GGA-PBEsol gives HgSn2 (space group Fm-3m) a V/N of 28.1 A^3/atom.
LDA predicts that a freestanding sheet of As6SSe4Te4 has an electron effective mass m* of 0.10 mₑ.
WC predicts that HfTaCSi (space group R3m) (at 10 GPa) has a near-Fermi-level density of states (DOS, window half-width ≈ 0.2 eV) of 0.627 states/eV per atom and an average vF of 4.134 10⁵ m/s.
r²SCAN gives In2O3 (space group Pbcn) a largest In–ligand distance in the first coordination shell of 2.303 angstrom.
GGA-PBEsol gives La2AgAl (space group P4/mmm) (under an applied pressure of 6 GPa) a V/N of 23.8 A^3/atom.
GGA-PBEsol gives ordered Mg2Cd0.5Zn0.5As2 (space group Pm) a unit cell dimension a of 6.732 angstrom, a b-axis length of 4.192 angstrom, a lattice parameter c of 7.297 angstrom, a mass per unit volume of 4.633 g/cm3, an avg. NN distance rNN of 2.631 angstrom and an interaxial angle β in the conventional cell of 90.49 degrees.
GGA-PBE gives Mn6ZnAlC2 (space group P4/mmm) (remark: doubtful: it includes the strain energy of another functional's geometry) an E_form of -0.11 eV atom⁻¹.
GGA-PBE gives rock salt niobium monocarbide ((001)-plane biaxial strain: +1.6%) a mass per unit volume of 7.535 g/cm3, an avg. NN distance rNN of 2.229 angstrom, a minimum distance from Nb to its nearest neighbors of 2.229 angstrom, a largest Nb–ligand distance in the first coordination shell of 2.277 angstrom and a strain component in the direction normal to (001) of -0.549 %. Measurements on unstrained NbC (cubic, Fm-3m) find a density of 7.82 g/cm³ (298 K).
GGA-PBE gives TaSiC2 (space group P63mc) an E_form of 0.09 eV atom⁻¹.
GGA-PBEsol gives ordered Mg0.5Zn0.5SiO3 (space group R3) ([11-20] axis strained by -3.6%, remaining dimensions unchanged) a strain energy per atom of 16.41 meV per atom and a σ_uniaxial (tensile > 0) of -16.76 GPa.
GGA-PBE predicts that HfNiSi (space group F-43m) ((001)-plane biaxial strain: -0.75%) (remark: without LO-TO splitting) has a highest-frequency Γ mode without LO–TO splitting of 307 cm^-1.
GGA-PBEsol gives tin carbide (SnC) (space group P63mc) (under an applied pressure of 12 GPa) a (V − V0)/V0 of -7.186 %.
GGA-PBEsol gives Hg2SSe (space group R3m) a V/N of 27.2 A^3/atom.
GGA-PBEsol predicts that ordered AgAl0.5Ga0.5Se2 (space group I-4) has a bulk modulus B of 61 GPa.
LDA gives SrRu2As2 (space group I4/mmm) ([100] axis strained by -3%, remaining dimensions unchanged) a near-Fermi-level density of states (DOS, window half-width ≈ 0.2 eV) of 0.349 states/eV per atom, a strain energy per atom of 11.72 meV per atom and a σ_uniaxial (tensile > 0) of -6.481 GPa.
GGA-PBE gives YTlO3 (space group R32) (at the lattice parameters of YInO3) (remark: without LO-TO splitting) a highest-frequency Γ mode without LO–TO splitting of 580 cm^-1.
MACE-MPA-0 (machine-learned potential) predicts that Zr3MoSi4 (space group Pm) has a lowest optical phonon frequency at Γ (imaginary shown as negative) of 115.7 cm^-1.
PBE+D3(BJ) gives Ga2Al2Se3S (space group P3m1) (at 3 GPa) a lowest optical phonon frequency at Γ (imaginary shown as negative) of 21.35 cm^-1.
LDA predicts that Al2SiO5 (space group Pnma) (on the lattice of Ga2SiO5) has an electron effective mass m* of 0.39 mₑ.
PBE+D3 gives ordered SnS0.5Se1.5 (space group P-3m1) (under an applied pressure of 1.5 GPa) an electron effective mass m* of 0.29 mₑ.
BLYP gives W6RuPt (space group P4/mmm) a V/N of 16.4 A^3/atom.
PET-OMat-S (machine-learned potential) predicts that VW4Si10 (space group I4/mmm) (at 2 GPa) has a V/N of 13.4 A^3/atom.
r²SCAN predicts that PdNi7Ge4Si4 (space group Pm) (uniaxial [001] strain of +1.6%) has a V/N of 13.1 A^3/atom.
HSE predicts that Nb2TiVO8 (space group Cm) ((001)-plane biaxial strain: -1.6%) has a magnetic moment per atom of 0.17 Bohr magnetons per atom.
PET-OMat-S (machine-learned potential) predicts that ScTaSbP (space group P-6m2) has a V/N of 20.0 A^3/atom.
MACE-MPA-0 (machine-learned potential) gives ordered Ca0.5Sr0.5HfO3 (space group Pmm2) a bulk modulus B of 138 GPa.
GGA-PBEsol gives SrCa6Sn (space group P4/mmm) (remark: doubtful: the k-mesh, or the interpolation on it, may be too coarse) a near-Fermi-level density of states (DOS, window half-width ≈ 0.2 eV) of 0.858 states/eV per atom.
GGA-PBE predicts that chalcopyrite AgAlSe2 (space group I-42d) has a modulus of rigidity (Hill average) of 14.52 GPa, a Young's modulus E in the Hill approximation of 40.05 GPa, a C11 of 73.21 GPa, a C12 of 51.31 GPa and a C13 of 48.66 GPa.
PBE+D3(BJ) gives antimony(III) telluride (Sb2Te3) (space group Pnma) (under biaxial strain of +3% in the (100) plane, other dimensions fixed) (remark: doubtful) a directional harmonic mean hole mass ⟨1/mh*⟩⁻¹ of 0.411 mₑ. As measured, unstrained Sb2Te3 (trigonal, R-3m) has a hole mass of 0.34 m_e (density-of-states).
MEAM (force field) gives MnCoNi6 (space group R-3m) (under an applied pressure of 16 GPa) a V/N of 10.4 A^3/atom.
Buckingham (force field) gives rutile (titania) (uniaxial [110] strain of +3%) a strain energy per atom of 11.85 meV per atom and a σ_uniaxial (tensile > 0) of 12.10 GPa.
SevenNet-0 (machine-learned potential) gives antifluorite lithia a V/N of 8.4 A^3/atom. In experiments on it, the volume is 8.18 Å³/atom (diffraction).